Computed values

Formula & Space group & System & Theory & Remark & Calculated band gap [eV] & experimental value \\
\hline
Ba2OS & R-3m & +1% biaxial strain in the (0001) plane & HSE06@PBE & - & 3.10 & - \\
trigonal ordered Ta2.5Nb2.5N6 & P321 & - & HSE & - & 0.00 & - \\
monoclinic BiCu2S3 & P21/c & +1.5% uniaxial strain parallel to [100] & GGA-PBEsol & - & 0.00 & - \\
monoclinic Al3Ga2P3As2 & Cm & -1.5% (100) biaxial strain & PBE0@PBE & - & 2.59 & - \\
tetragonal ordered W0.5Mo0.5O3 & P4cc & - & PBE0@PBE & - & 3.09 & - \\
titania (anatase) & - & +1.2% (001) biaxial strain & PBE0 & - & 4.22 & unstrained TiO2 (anatase, I41/amd): band gap 3.2 eV \\
InPN2 & P3m1 & - & rSCAN & - & 0.00 & - \\
triclinic Se5S & P1 & ε = +2% along [001], all other strain components zero & LDA & - & 0.84 & - \\
shcherbinaite (vanadia) & - & at 2 GPa & HSE03 & - & 2.88 & V2O5 (Pmmn) at ambient pressure: band gap 2.23 eV \\
zinc-blende CdSe & F-43m & - & GGA-PBEsol & - & 0.44 & band gap 1.7 eV (sphalerite, 300 K, direct) \\
rhombohedral SnSb2Se2Te2 & R3m & +2% uniaxial strain parallel to [1-100] & rev-vdW-DF2 & doubtful: the gap is so narrow that the bands may be crossed or inverted & 0.14 & - \\
tetragonal TaK3O8 & I-42m & - & HSE06@PBE & - & 5.51 & - \\
TiSiO4 & Pmn21 & on the lattice of SnSiO4 & GGA-PBEsol & - & 1.88 & - \\
HfSSe & P3m1 & P3m1 order with 38% unlike pairs & HSEsol & - & 0.80 & - \\
orthorhombic tridymite (silicon dioxide) & C2221 & - & r²SCAN & - & 6.33 & SiO2 (phase not stated): band gap 9.0 eV (indirect) \\
aluminium nitride (AlN) & - & (11-20)-plane biaxial strain: -4.5%, cell clamped out of plane & PBEsol0 & - & 6.78 & unstrained AlN (2H, P63mc): band gap 6.2 eV (direct) \\